* La2WN4 [Fddd]: HISS calculated direct band gap 3.086 eV
* ordered InSe0.75S0.25 [Pm]: GW (G₀W₀@r²SCAN) calculated direct band gap 1.524 eV
* ScPb2BiO6 [P21/c], (010) surface, 8.8 Å film: HSE calculated direct band gap 2.452 eV
* In2Al2NP3 [P3m1], (11-20) surface, 7.7 Å film: HSE calculated direct band gap 1.933 eV
* TlF, thin film exposing the (010) face, about 9 Å thick, with cesium in place of the outermost thallium: GW (G₀W₀@r²SCAN) (remark: doubtful) calculated direct band gap 5.707 eV
* USb2O6 [C2/m]: HISS calculated direct band gap 3.302 eV
* MgNiO3 [R-3]: GW (G₀W₀@r²SCAN) calculated direct band gap 2.955 eV
* Ca2CdO3(001) surface [Immm], 5.0 Å thin film: r²SCAN+D3(BJ) calculated direct band gap 1.152 eV
* monoclinic ZnAs2(001) surface, 11.7 Å thin film: HSE12 calculated direct band gap 0.936 eV; vs experiment: bulk ZnAs2 (P21/c): band gap 1.05 eV (a direct gap, at an unstated temperature, from exciton absorption spectra)
* BaCuSb [P63/mmc], (11-20) surface, 6.8 Å film: r²SCAN+D3(BJ) calculated direct band gap 0.637 eV
* ordered Sn0.2Ge0.4Si0.4(001) surface [C2/m], H-capped slab of thickness 11.0 Å: HSE03 calculated direct band gap 1.229 eV
* K2HSBr(010) surface [P21/m], 12.0 Å thin film: HSE calculated direct band gap 4.066 eV
* BaZnO2(100) surface [Pna21], 12.6 Å thin film: HSE calculated direct band gap 2.958 eV
* chalcopyrite Ga0.5Al0.5As(110) surface, 10.0 Å thin film: LDA calculated direct band gap 1.233 eV
* RbNa2TaSe4(100) surface [I-42m], 15.1 Å thin film: BEEF-vdW calculated direct band gap 1.952 eV
* baryte (BaSO4), (001) surface plane, 7.1 Å thin film: HSE calculated direct band gap 6.776 eV
* ordered Hg0.5Zn0.5S(11-20) surface [R3m], 5.9 Å thin film: HSE calculated direct band gap 2.509 eV
* KNbO3 [R-3], (10-11) surface, 9.1 Å film: MS2 calculated direct band gap 4.230 eV
* Al3PAs2 [Cmc21]: HSE calculated direct band gap 2.755 eV
* LaPbO2Cl [P21/m], (010) surface, 8.2 Å film: mTASK (remark: doubtful) calculated direct band gap 4.678 eV
* KBiSeTe [R3m], (11-20) surface, 10.9 Å film: r²SCAN+D4 calculated direct band gap 1.401 eV
* MgZn2N2(10-11) surface [P-3m1], 7.7 Å thin film: GGA-PBEsol calculated direct band gap 0.423 eV
* ordered In0.5Al0.5As0.5Sb0.5(11-20) surface [R3m], 10.8 Å thin film: LDA calculated direct band gap 0.825 eV
* Cd4SnSe5(100) surface [I4/mmm], 4.0 Å thin film: HSE calculated direct band gap 2.060 eV
* CdInSbSe(11-20) surface [R3m], 11.2 Å thin film: HSEsol calculated direct band gap 1.396 eV
* B4P2AsSb [Cm]: HSE calculated direct band gap 1.659 eV
* H3CdSI3 [P1], sheet, 2 layers: HSE06+D3 calculated direct band gap 3.083 eV
* PdSe6I2 [P-1], sheet, 4 layers: EV93 calculated direct band gap 1.075 eV
* CaGeO3 [C2/c], (001) surface, 10.7 Å film: GGA-PBEsol calculated direct band gap 2.848 eV
* Ca4N2ClI [R-3m], (11-20) surface, 9.2 Å film: r²SCAN calculated direct band gap 1.490 eV
* Sc2Te3(10-10) surface [R-3], 8.1 Å thin film: vdW-DF-cx calculated direct band gap 0.566 eV
* ordered In0.6Al0.4Sb [I-4m2]: r²SCAN+D3(BJ) calculated direct band gap 0.789 eV